Simulation summary

| Formula | Symmetry | Case | Theory | Remark | Result | experimental value |
|---|---|---|---|---|---|---|
| PdSn4 | Ccce | - | PBE | - | volumetric mass density 7.751 g/cm³; average distance from each atom to its closest neighbor 2.825 Å; lattice parameter a 6.540 Å; cell length b 11.66 Å; lattice parameter c 6.530 Å; average distance from the Pd site to its 8 nearest neighbors 2.833 Å | a = 6.441 Å (298 K, Bond X-ray diffractometry, on the paper's own axes) |
| ordered Ge0.5Si2.5N4 | Pm | +1.5% uniaxial strain along [010] | PET-MAD-S 1.6 (machine-learned potential) | - | strain-induced change in total energy 3.448 meV atom⁻¹; uniaxial stress (tension positive) 6.819 GPa | - |
| LaGd3S6 | P3m1 | - | MACE-MPA-0 (machine-learned potential) | without LO-TO splitting | top zone-centre optical mode 273 cm-1 | - |
| Pt2Si3 | P6_3/mmc | +0.8% biaxial strain in the (0001) plane | RPBE | - | average volume per atom 17 A^3/atom | - |
| L12 Pd3Fe | Pm-3m | - | PBE | - | lattice parameter a 3.888 Å; volumetric mass density 10.60 g/cm³; average distance from each atom to its closest neighbor 2.749 Å; minimum distance from Fe to its nearest neighbors 2.749 Å; longest center-to-vertex distance in the Fe coordination polyhedron 2.749 Å | a = 3.851 Å (cP4, L1_2 type) |
| BaCaMg4As4 | P2/m | - | PET-OMAD-S (machine-learned potential) | without LO-TO splitting | top zone-centre optical mode 297 cm-1 | - |
| GaAlSbBi | P3m1 | - | r2SCAN+D3(BJ) | doubtful: it includes the strain energy of another functional's geometry | formation enthalpy -0.1 eV atom⁻¹ | - |
| CoCu3 | Cmme | - | PBEsol | - | formation enthalpy 0.1 eV atom⁻¹ | - |